First-principles data

| Crystal | Space group | Case | Functional | Remark | Result | measured |
|---|---|---|---|---|---|---|
| HfZrNb2N4 | P3m1 | W substituting for Nb (site 1 of 2), 1 in 8 | mBEEF | doubtful: it includes the strain energy of another functional's geometry | ΔE_sub 2.4 eV | - |
| SnPd3 | I4/mmm | (100) slab, t_film = 8.1 Å | SOGGA | doubtful: it includes the strain energy of another functional's geometry | E_surf 1.7 J/m^2 | - |
| CuCo3Ni2S8 | R3m | neutral Cu-on-Co antisite, 28-atom cell, from the pure elements | PBEsol | - | formation enthalpy 1.7 eV | - |
| Ga3GdO6 | C2/m | - | SevenNet-0 (machine-learned potential) | - | formation energy from the elements -2.2 eV/atom | - |
| Sn2Ir | Fm-3m | (311) slab, t_film = 9.6 Å | optB86b-vdW | doubtful: it includes the strain energy of another functional's geometry | E_surf 1.3 J/m^2 | - |
| Zr2TiTe6 | C2/m | sheet, 2 layers | LDA | - | N(E) within ~0.2 eV of E_F 0.356 states/eV per atom | - |
| CuGd3O6 | P-1 | - | PBEsol | - | lowest optical-branch frequency at the BZ center (negative for an imaginary mode) 69.63 cm⁻¹ | - |
| Bi2MnSe4 | I41/amd | - | RS-DDH | - | theoretical widest gap in the density of states around E_F 1.507 eV; theoretical highest occupied to lowest unoccupied eigenvalue gap 1.507 eV; highest spin moment of any atom 4.332 μ_B | Bi2MnSe4 (C2/m): ordered moment = 3.45 μB (single crystal, for Mn, 4.2 K, single-crystal neutron diffraction) |
| W3Ta4 | Cm | - | EAM (force field) | - | lowest optical-branch frequency at the BZ center (negative for an imaginary mode) 92.44 cm⁻¹ | - |
| NbCaO3 | R-3m | - | optPBE-vdW | - | average volume per atom 13 A^3/atom | - |
| D019 Co3Ti | P63/mmc | (10-10) slab, t_film = 8.7 Å | PBEsol | - | E_surf 2.6 J/m^2 | - |
| Cs2SCl4Br2 | I4/mmm | - | WC | - | directionally averaged hole effective mass (harmonic mean) 2.387 m₀ | - |
| Ga2CuAuLa | P4/nmm | (110) slab, t_film = 4.3 Å | HSE06 | - | theoretical band gap 0.0 eV | - |
| CuMg5 | P-62m | (10-10) slab, t_film = 9.2 Å | r²SCAN | - | E_surf 0.9 J/m^2 | - |
| Cu4Ni3 | R3m | Ag incorporated on the Cu sublattice (site 1 of 4), 25% Ag substitution | r²SCAN | - | N(E) within ~0.4 eV of E_F 0.705 states/eV per atom; spin polarization P close to the Fermi level -53.96 %; net magnetic moment of the simulation cell (spin only) 1.857 μ_B; highest spin moment of any atom 0.804 μ_B | - |
| Cd3BeS2Te2 | R3m | (11-20) slab, t_film = 10.5 Å | HSE12 | doubtful: it includes the strain energy of another functional's geometry | E_surf 0.2 J/m^2 | - |
| PtCu3Ni4Co2 | C2 | - | EAM (force field) | - | shear modulus (VRH average) 70.67 GPa; polycrystalline Young's modulus (Hill) 186.8 GPa; maximum zone-centre phonon frequency ω_max of the modelled cell 303.5 cm⁻¹; ΔH_mix relative to CoNi2Cu2 (Imm2) and CoNi2Pt2 (Imm2) -18.54 meV atom⁻¹; Poisson's ratio (Voigt–Reuss–Hill average) 0.322; polycrystalline longitudinal elastic wave velocity v_l 4.987 km s⁻¹ | - |
| CoIrHfSc | F-43m | neutral Ir on the Hf site, 32-atom supercell | LDA | - | N(E) within ~0.4 eV of E_F 0.734 states/eV per atom; spin polarization P close to the Fermi level -6.45 %; net magnetic moment of the simulation cell (spin only) 6.061 μ_B; highest spin moment of any atom 0.852 μ_B | - |
| Co5Fe | - | (010) thin film, ca. 10 Å thick | PBEsol+DMFT | - | theoretical band gap 0.0 eV | - |
| SrPt6Ga4 | P-6m2 | Hg substituting for Ga (9-fold site), 1 in 12 | vdW-DF-cx | - | N(E) within ~0.4 eV of E_F 0.341 states/eV per atom | - |
| pyrochlore Ir2La2O7 | - | - | mBEEF | - | N(E) within ~0.4 eV of E_F 0.394 states/eV per atom | - |
| Cd2Mg2S3Se | Cm | neutral interstitial Mg, 32-atom supercell | r²SCAN | - | theoretical widest gap in the density of states around E_F 0.985 eV; theoretical highest occupied to lowest unoccupied eigenvalue gap 0.870 eV | - |
| RuRh2Pd | P4/mmm | (110) surface, 3.8 Å film | optB88-vdW | - | work function Φ 5.1 eV | - |
| Au2Mg2Ca | P2/m | Ag incorporated on the Au sublattice, site fraction 1/12 | PET-OMat-S (machine-learned potential) | - | ΔE_sub 0.9 eV | - |
| TaRuP | Pnma | Ir substituting for Ru, 1 in 8 | PBEsol | - | N(E) within ~0.4 eV of E_F 0.382 states/eV per atom | - |
| PtTeSe4 | P-1 | sheet, 3 layers | PET-OMat-S+D3(BJ) (machine-learned potential) | - | energy of cleavage 0.5 J/m^2 | - |
| RuLaGe3 | I4mm | (100) slab, t_film = 8.8 Å | optB88-vdW | - | N(E) within ~0.2 eV of E_F 0.502 states/eV per atom | - |
| Ti5MoMn6 | - | (001) film, about 12 Å thick ({110} on the underlying cubic axes), with Hf for the outermost Ti | r²SCAN | doubtful | work function Φ 3.9 eV | - |
| Cd4SSe3 | P3m1 | Ag incorporated on the Cd sublattice (site 3 of 8), site fraction 1/24 | MACE-MPA-0 (machine-learned potential) | - | ΔE_sub 1.2 eV | - |
| HfRb4Te4 | I-42m | (110) slab, t_film = 15.7 Å | N12 | doubtful: it includes the strain energy of another functional's geometry | E_surf 0.1 J/m^2 | - |
| U2AsN2 | P-3m1 | (11-20) slab, t_film = 3.8 Å | LDA | - | N(E) within ~0.2 eV of E_F 2.546 states/eV per atom; spin polarization P close to the Fermi level 88.61 %; highest spin moment of any atom 1.039 μ_B | - |
| AgAu8 | - | (110) thin film, ~12 Å thick ({100} of the parent cubic lattice), outermost Au replaced by Pd | HSE06 | - | N(E) within ~0.2 eV of E_F 0.331 states/eV per atom | - |